{"compound": "Cd₃Be₂Se₅", "space_group": "No. 44", "method": "SevenNet-0+D3(BJ) (machine-learned potential)", "bulk modulus [GPa]": 53}
{"compound": "Cu₂MnGeS₄", "space_group": "No. 121", "method": "sX-LDA", "net magnetic moment [μB/atom]": 0.6}
{"compound": "GaAlS2", "space_group": "P-6m2", "method": "rev-vdW-DF2", "lowest optical phonon at the zone centre (negative if imaginary) [cm⁻¹]": 32.01}
{"compound": "Cs4RbKAs2", "space_group": "P-6m2", "method": "HSE06 hybrid DFT", "density [g/cm³]": 3.634, "mean distance to the nearest neighbour [Å]": 3.674, "lattice constant a [Å]": 6.075, "lattice constant c [Å]": 11.53, "mean distance from the As site to its 11 nearest neighbours [Å]": 3.836}
{"compound": "Co₃CuAl₃", "space_group": "No. 160", "system": "under uniaxial strain of -1.5% in the [0001] direction", "method": "DFT (PBEsol)", "remark": "doubtful", "theoretical band gap [eV]": 0.0}
{"compound": "tin(IV) fluoride (SnF₄)", "space_group": "No. 15", "method": "rVV10", "mean electron effective mass [m_e]": 0.48}
{"compound": "CaAgAs", "space_group": "No. 186", "method": "HSE06 hybrid DFT", "theoretical smallest direct gap [eV]": 0.511}
{"compound": "Fe₅CoNi", "space_group": "No. 160", "system": "+4.5% (10-10) biaxial strain", "method": "r2SCAN meta-GGA", "theoretical band gap [eV]": 0.0}
{"compound": "Al3S2", "space_group": "R-3m", "method": "r2SCAN meta-GGA", "shear modulus (Hill average) [GPa]": 11.60, "Young's modulus (Hill average) [GPa]": 33.07, "Poisson's ratio (Hill average)": 0.425}
{"compound": "Cu2Ni3Sn2", "space_group": "C2/m", "system": "at 9 GPa", "method": "HSE06 hybrid DFT", "theoretical band gap [eV]": 0.0}
{"compound": "BaSn", "space_group": "P63/mmc", "method": "HSE06 hybrid DFT", "theoretical band gap [eV]": 0.0}
{"compound": "Ir3Pb4", "space_group": "R-3m", "method": "MACE-MPA-0 (machine-learned potential)", "remark": "without LO-TO splitting", "highest zone-center phonon frequency [cm-1]": 128}
{"compound": "Ag₃Co₅", "space_group": "No. 25", "method": "MACE-MPA-0 (machine-learned potential)", "lowest optical phonon at the zone centre (negative if imaginary) [cm⁻¹]": 48.08}
{"compound": "Ge₂H₂Cl₄", "space_group": "No. 14", "method": "r²SCAN+rVV10", "volume [Å³/atom]": 23}
{"compound": "AlB2-type titanium diboride", "method": "DFT (PBEsol)", "volume [Å³/atom]": 8, "experimental value": "volume = 8.59 Å³/atom (diffraction)"}
{"compound": "LaAuTe2", "space_group": "Pc", "method": "HSE06 hybrid DFT", "formation energy [eV/atom]": -1.1}
{"compound": "Li₄Pb₂S₅O", "space_group": "No. 8", "method": "SevenNet-0 (machine-learned potential)", "volume [Å³/atom]": 21}
{"compound": "SrAl₂P₂", "space_group": "No. 194", "method": "LAK", "formation energy [eV/atom]": -0.8}
{"compound": "PbMoF₆", "space_group": "No. 166", "method": "r2SCAN meta-GGA", "lattice constant a [Å]": 7.279, "lattice constant c [Å]": 7.237, "density [g/cm³]": 6.257, "mean distance to the nearest neighbour [Å]": 2.050, "shortest distance from Pb to another atom [Å]": 2.670}
{"compound": "LiFeBr₂I₂", "space_group": "No. 5", "system": "+0.75% (001) biaxial strain", "method": "DFT (PBEsol)", "largest spin moment on one atom [μB]": 3.570, "energy relative to the unstrained cell [meV/atom]": 0.174, "mean in-plane stress, positive in tension [GPa]": 0.108}
{"compound": "ZrSiS", "space_group": "P4/nmm", "system": "-3% biaxial strain in the (110) plane", "method": "WC", "theoretical band gap [eV]": 0.0, "experimental value": "unstrained ZrSiS (tetragonal layered, P4/nmm): band gap = 0 eV (metallic, no gap)"}
{"compound": "SrIr₂Si₂", "space_group": "No. 139", "method": "WC", "theoretical band gap [eV]": 0.0}
{"compound": "Ni₂RuAl₄", "space_group": "No. 160", "method": "BEEF-vdW", "volume [Å³/atom]": 14}
{"compound": "C₁₄H₈Fe₂N₆O₄S₄", "space_group": "No. 2", "method": "r²SCAN+SOC", "largest spin moment on one atom [μB]": 2.698, "largest orbital moment on one atom, in size [μB]": 0.019}
{"compound": "BiNbSe₄", "space_group": "No. 52", "method": "SevenNet-l3i5 (machine-learned potential)", "remark": "without LO-TO splitting", "highest zone-center phonon frequency [cm-1]": 251}
{"compound": "Mn₂FeGa", "space_group": "No. 123", "method": "DFT-LDA", "net magnetic moment [μB/atom]": 1.3, "experimental value": "Mn2FeGa (tetragonal Heusler (D0_22-type), I4/mmm): saturation moment per atom = 0.1775 μB (5 K, magnetometry)"}
{"compound": "CdAl₄Sb₄Te", "space_group": "No. 160", "method": "PET-OMAD-S (machine-learned potential)", "formation energy [eV/atom]": -0.2}
{"compound": "Sr₄In₂P", "space_group": "No. 141", "method": "r2SCAN meta-GGA", "density of states within about 0.4 eV of the Fermi level [states/eV per atom]": 0.538}
{"compound": "HfTi₃Se₈", "space_group": "No. 12", "method": "r2SCAN meta-GGA", "volume [Å³/atom]": 23}
{"compound": "MgTa₂S₄", "space_group": "No. 58", "method": "PET-OMat-S (machine-learned potential)", "shear modulus (Hill average) [GPa]": 55.12, "Young's modulus (Hill average) [GPa]": 138.1, "Poisson's ratio (Hill average)": 0.253, "longitudinal speed of sound in a polycrystal [km/s]": 4.974, "transverse speed of sound in a polycrystal [km/s]": 2.861, "elastic Debye temperature [K]": 360.1}
{"compound": "NaO", "space_group": "Cmce", "method": "DFT (PBEsol)", "mean electron effective mass [m_e]": 0.94}
{"compound": "Ta₂CuCo₃Ni₂", "space_group": "No. 65", "method": "HSE06 hybrid DFT", "volume [Å³/atom]": 12}